Computed values

r²SCAN predicts that trigonal Zn₂Pt₂ZrSr (space group P3̄m1) has a shear elastic modulus of 25.2 GPa, an E of 68.8 GPa, a Poisson's ratio σ of 0.37, a D_calc of 9.35 g/cm3, a K of 81.5 GPa and a universal anisotropy factor AU of 0.62.
r²SCAN gives orthorhombic Ru₅VNb₂ (space group Pbam) a shear elastic modulus of 117 GPa, an E of 306 GPa, a Poisson's ratio σ of 0.31, a D_calc of 10.5 g/cm3, a K of 269 GPa and a universal anisotropy factor AU of 0.13.
r²SCAN gives trigonal WAgAsO₆ (space group P3̄1c) a shear elastic modulus of 27.4 GPa, an E of 74.5 GPa, a Poisson's ratio σ of 0.36, a D_calc of 6.77 g/cm3, a K of 62.8 GPa and a universal anisotropy factor AU of 3.7.
r²SCAN predicts that monoclinic In₂IrSr₂ (space group C2/m) has a shear elastic modulus of 18.5 GPa, an E of 48.7 GPa, a Poisson's ratio σ of 0.32, a D_calc of 6.85 g/cm3, a K of 43.1 GPa and a universal anisotropy factor AU of 1.4.
r²SCAN gives trigonal Zn₂Au₂MgSr (space group P3̄m1) a shear elastic modulus of 26.5 GPa, an E of 70.1 GPa, a Poisson's ratio σ of 0.32, a D_calc of 8.36 g/cm3, a K of 62.5 GPa and a universal anisotropy factor AU of 0.52.
r²SCAN predicts that orthorhombic HfSc (space group Pmmn) has a shear elastic modulus of 44.8 GPa, an E of 113 GPa, a Poisson's ratio σ of 0.27, a D_calc of 7.98 g/cm3, a K of 80.7 GPa and a universal anisotropy factor AU of 0.06.
r²SCAN gives hexagonal AlIrTi (space group P6̄2m) a shear elastic modulus of 90.8 GPa, an E of 236 GPa, a Poisson's ratio σ of 0.30, a D_calc of 9.80 g/cm3, a K of 193 GPa and a universal anisotropy factor AU of 0.12.
r²SCAN gives monoclinic Mo₂ZnO₇ (space group P2₁) a shear elastic modulus of 14.7 GPa, an E of 33.3 GPa, a Poisson's ratio σ of 0.13, a D_calc of 3.39 g/cm3, a K of 13.0 GPa and a universal anisotropy factor AU of 2.1.
r²SCAN predicts that EuVO4 (space group I41/a) has a shear elastic modulus of 58.6 GPa, an E of 154 GPa, a Poisson's ratio σ of 0.31, a D_calc of 5.99 g/cm3, a K of 138 GPa and a universal anisotropy factor AU of 0.35. Experimentally, it has a bulk modulus of 135 GPa (powder, high-pressure XRD in methanol-ethanol-water).
r²SCAN predicts that cubic BiAgPt (space group F4̄3m) has a shear elastic modulus of 14.0 GPa, an E of 40.2 GPa, a Poisson's ratio σ of 0.43, a D_calc of 12.5 g/cm3, a K of 102 GPa and a universal anisotropy factor AU of 0.01.
r²SCAN predicts that Y3Pd4Ga4 (space group Immm) has a shear elastic modulus of 21.1 GPa, an E of 59.4 GPa, a Poisson's ratio σ of 0.41, a D_calc of 7.75 g/cm3, a K of 108 GPa and a universal anisotropy factor AU of 7.5.
r²SCAN predicts that orthorhombic GaZn₅Y₆ (space group Cmmm) has a shear elastic modulus of 40.3 GPa, an E of 101 GPa, a Poisson's ratio σ of 0.25, a D_calc of 5.68 g/cm3, a K of 66.8 GPa and a universal anisotropy factor AU of 0.51.